Volume, by material and method

C3H5F5O2S (P21/c). Experiment gives 10.64 Å³/atom (290 K, diffraction). Calculations give 9.39 Å³/atom with r2SCAN+rVV10.

CsAgSe4 (P212121). Experiment gives 30.79 Å³/atom (diffraction). Calculations give 29.47 Å³/atom with GGA-PBEsol, 29.99 Å³/atom with r2SCAN+rVV10 and 31.86 Å³/atom with r²SCAN.

CsGd2Ag3Te5 (Cmcm). Experiment gives 31.20 Å³/atom (293 K, diffraction). Calculations give 31.17 Å³/atom with r2SCAN+rVV10, 32.44 Å³/atom with PBE+U and 32.03 Å³/atom with r²SCAN.

C2H7ClN4S (P21/c). Experiment gives 10.93 Å³/atom (295 K, diffraction). Calculations give 10.35 Å³/atom with r2SCAN+rVV10.

C5H6O3 (P21/c). In the lab it is 9.47 Å³/atom (100 K, diffraction). Calculations give 8.95 Å³/atom with r2SCAN+rVV10.

WF6 (Pnma). Experiment gives 14.36 Å³/atom (diffraction). Calculations give 13.52 Å³/atom with r2SCAN+rVV10.

MoSiP3O11 (R-3c). Experiment gives 12.78 Å³/atom (diffraction). Calculations give 12.98 Å³/atom with r2SCAN+U.

BaLu2Se4 (Pnma). In the lab it is 27.54 Å³/atom (293 K, diffraction). Calculations give 27.87 Å³/atom with r²SCAN and 27.44 Å³/atom with r2SCAN+rVV10.